formula & space group & theory & V/N [A^3/atom] & experiment \\
\hline
BaBeTe2 & C2/c, monoclinic & r²SCAN & 32.0 & - \\
La6TiRu2N9 & Immm & r²SCAN & 15.5 & - \\
TlBaLaSc2Se2S4 & Cc, monoclinic & r²SCAN & 25.7 & - \\
Hf5Zr3Ti & P-62m & r²SCAN & 22.0 & - \\
KMnCrO4F & Pna21 & r²SCAN & 15.5 & - \\
Ag3Sn & Fm-3m, cubic & PBEsol & 18.3 & Ag3Sn (Pmmn): volume 18.49 Å³/atom (diffraction) \\
Ba2Os3Si5 & Ibam, orthorhombic & r²SCAN & 18.7 & - \\
Bi2Se3 & R-3m, rhombohedral & HSE06+D3 & 27.3 & volume 28.38 Å³/atom (diffraction) \\